Simulation summary

When SrZn2P2 (I4/mmm) is calculated with HISS, the theoretical minimum direct energy gap is 1.632 eV and the hole effective mass (harmonic mean over directions) is 0.322 m₀. Experimentally, SrZn2P2 (P-3m1) has a smallest direct gap of 1.89 eV (powder, diffuse reflectance).
When a neutral Sn-on-Pd antisite in monoclinic PdAgCu4Sn2 (Pm) (32-atom supercell, elemental reference states) is calculated with PET-OMat-S (machine-learned potential), the formation enthalpy is 1.85 eV.
We ran HSE06 on orthorhombic CuGeNO (010) (Pmc21) (6.7 Å slab) and found that its theoretical minimum direct energy gap is 2.664 eV.
When tetragonal Fe2Pd3Au (110) (P4/mmm) (5.8 Å slab) is calculated with HSE06, the theoretical energy gap is 0.00 eV.